Computed values

Compound	Space group	Case	Functional	Result	measured
Zr2O	P-3m1	C substituting for O, 1 in 9	r²SCAN	cell length a 3.290 Å; c-axis lattice parameter 5.195 Å; ⟨dNN⟩ (dopant site, 6-fold coordination) 2.290 Å; change in average atomic volume 0.846 %	-
EuMg2H6	P4/mmm	-	PBEsol	cell length a 3.671 Å; c-axis lattice parameter 7.971 Å	-
TiAu4	C2/m	In substituting for Au, 1 in 24	r²SCAN	cell length a 9.238 Å; b lattice parameter 4.044 Å; c-axis lattice parameter 6.493 Å; ⟨dNN⟩ (dopant site, 12-fold coordination) 2.918 Å; change in average atomic volume 0.961 %	-
InBiTe	Pnma, No. 62	P substitutional on Te (P_Te), sublattice concentration 1/8	r²SCAN	cell length a 17.22 Å; b lattice parameter 4.410 Å; c-axis lattice parameter 5.582 Å; ⟨dNN⟩ (dopant site, 3-fold coordination) 2.561 Å; change in average atomic volume -2.729 %	-
WAlO4	Cmmm, No. 65	Ag substitutional on W (Ag_W), sublattice concentration 1/4	r²SCAN	cell length a 6.352 Å; b lattice parameter 6.661 Å; c-axis lattice parameter 2.939 Å; ⟨dNN⟩ (dopant site, 6-fold coordination) 2.201 Å; change in average atomic volume 4.299 %	-
Zr3TiC2Sn2	P3m1, No. 156	-	r²SCAN	cell length a 3.326 Å; c-axis lattice parameter 14.44 Å	-
TlInTiF6	Cm, No. 8	-	r²SCAN	cell length a 9.671 Å; b lattice parameter 6.191 Å; c-axis lattice parameter 4.933 Å	-
Mg4Zn4S5Se3	P3m1, No. 156	As substitutional on Se (As_Se) (site 3 of 3), sublattice concentration 1/9	r²SCAN	cell length a 3.965 Å; c-axis lattice parameter 26.26 Å; ⟨dNN⟩ (dopant site, 4-fold coordination) 2.561 Å; change in average atomic volume 0.150 %	-
MgCdTe2	Pmc2_1, No. 26	Se substitutional on Te (Se_Te) (site 1 of 2), 6.25% Se substitution	HSE06	cell length a 4.590 Å; b lattice parameter 7.927 Å; c-axis lattice parameter 7.492 Å; ⟨dNN⟩ (dopant site, 4-fold coordination) 2.656 Å; change in average atomic volume -1.407 %	-
PtPd4Cu4	I4/mmm	-	r²SCAN	cell length a 8.090 Å; c-axis lattice parameter 3.732 Å	-
Ca3CoRhO6	R-3c, No. 167	-	r²SCAN	cell length a 9.140 Å; c-axis lattice parameter 10.71 Å	a = 9.202, c = 10.73 Å
SrCuSi3	I4mm, No. 107	Ge substitutional on Si (Ge_Si) (5-fold site), sublattice concentration 1/27	r²SCAN	cell length a 4.270 Å; c-axis lattice parameter 9.870 Å; ⟨dNN⟩ (dopant site, 5-fold coordination) 2.575 Å; change in average atomic volume 0.460 %	-
Ti3C2Si	P63/mmc	La substituting for Ti (6-fold site), 5.56% La	r²SCAN	cell length a 3.122 Å; c-axis lattice parameter 17.95 Å; ⟨dNN⟩ (dopant site, 6-fold coordination) 2.442 Å; change in average atomic volume 5.168 %	-
AuCu3-type YSn3	Pm-3m, No. 221	-	r²SCAN	cell length a 4.697 Å; crystal density 7.132 g/cm^3; mean NN distance 3.321 Å; shortest interatomic contact 3.321 Å	a = 4.667 Å (experimental value quoted from Kawashima et al.)
Zr5TaGe4	P4/m, No. 83	In substitutional on Ge (In_Ge), sublattice concentration 1/12	r²SCAN	cell length a 7.141 Å; c-axis lattice parameter 3.765 Å; ⟨dNN⟩ (dopant site, 9-fold coordination) 2.867 Å; change in average atomic volume 1.424 %	-
Ag2La4HgSn	Pmmm, No. 47	As substitutional on Sn (As_Sn), sublattice concentration 1/4	r²SCAN	cell length a 3.810 Å; b lattice parameter 7.692 Å; c-axis lattice parameter 7.821 Å; ⟨dNN⟩ (dopant site, 14-fold coordination) 3.538 Å; change in average atomic volume -1.343 %	-
fluorite-type AuAl2	-	Ge substitutional on Al (Ge_Al), sublattice concentration 1/16	r²SCAN	cell length a 6.010 Å; ⟨dNN⟩ (dopant site, 4-fold coordination) 2.632 Å; change in average atomic volume 0.241 %	-
Hf3Pd2In3	P-62m, No. 189	-	r²SCAN	cell length a 7.458 Å; c-axis lattice parameter 3.310 Å; crystal density 11.38 g/cm^3; mean NN distance 2.842 Å; shortest interatomic contact 2.792 Å	-
Ag3CuCo2Sn2	R-3m, No. 166	-	PBEsol	cell length a 4.400 Å; c-axis lattice parameter 21.89 Å	-
Ir3Co4	R-3m, No. 166	-	r²SCAN	cell length a 2.641 Å; c-axis lattice parameter 43.84 Å; crystal density 15.28 g/cm^3; mean NN distance 2.521 Å; shortest interatomic contact 2.454 Å	-
Cs5AuO2Se	P4/mmm, No. 123	Zn substitutional on Au (Zn_Au), sublattice concentration 1/4	r²SCAN	cell length a 5.913 Å; c-axis lattice parameter 9.694 Å; ⟨dNN⟩ (dopant site, 2-fold coordination) 1.749 Å; change in average atomic volume 0.404 %	-
six-layer hexagonal BaRuO3	-	Se substitutional on O (Se_O) (site 2 of 2), sublattice concentration 1/18	r²SCAN	cell length a 5.790 Å; c-axis lattice parameter 14.28 Å; ⟨dNN⟩ (dopant site, 2-fold coordination) 2.371 Å; change in average atomic volume 5.253 %	-
ilmenite-type CuVO3	R-3	P substituting for V, 1 in 8	r²SCAN	cell length a 4.898 Å; c-axis lattice parameter 14.08 Å; ⟨dNN⟩ (dopant site, 3-fold coordination) 1.655 Å; change in average atomic volume -1.102 %	-
Ca3Pt2In3	P-62m, No. 189	-	r²SCAN	cell length a 7.411 Å; c-axis lattice parameter 4.121 Å; crystal density 7.241 g/cm^3; mean NN distance 2.912 Å; shortest interatomic contact 2.830 Å	-
Li2NiIn	F-43m	-	r²SCAN	cell length a 6.156 Å	-
KGaPo2	I4/mcm, No. 140	Pb substitutional on Ga (Pb_Ga), sublattice concentration 1/8	r²SCAN	cell length a 8.857 Å; c-axis lattice parameter 7.265 Å; ⟨dNN⟩ (dopant site, 4-fold coordination) 3.075 Å; change in average atomic volume 1.420 %	-
A15 Nb3Ir	-	Bi substitutional on Nb (Bi_Nb), sublattice concentration 1/24	PBEsol	cell length a 5.129 Å; ⟨dNN⟩ (dopant site, 14-fold coordination) 3.032 Å; change in average atomic volume 0.975 %	-
Sn2HgS3	I4/mmm	-	r²SCAN	cell length a 3.985 Å; c-axis lattice parameter 17.53 Å; crystal density 6.373 g/cm^3; mean NN distance 2.821 Å; shortest interatomic contact 2.818 Å	-
Sc2MnRh3	P-3m1, No. 164	-	PBEsol	cell length a 4.416 Å; c-axis lattice parameter 5.397 Å; crystal density 8.264 g/cm^3; mean NN distance 2.656 Å; shortest interatomic contact 2.635 Å	-
V2Ru3Ir3	P-6m2, No. 187	Pt substitutional on Ir (Pt_Ir), sublattice concentration 1/9	r²SCAN	cell length a 5.412 Å; c-axis lattice parameter 4.295 Å; ⟨dNN⟩ (dopant site, 12-fold coordination) 2.700 Å; change in average atomic volume 0.237 %	-
Sr2Cu	-	thin (110)-oriented layer, with a thickness of about 8 Å	PBEsol	cell length a 5.359 Å; b lattice parameter 13.84 Å; mean NN distance 3.155 Å; vertical distance between the top and bottom atoms 5.407 Å	-
GaB4P5	P1, No. 1	-	HSE06	cell length a 5.771 Å; b lattice parameter 8.130 Å; c-axis lattice parameter 8.843 Å	-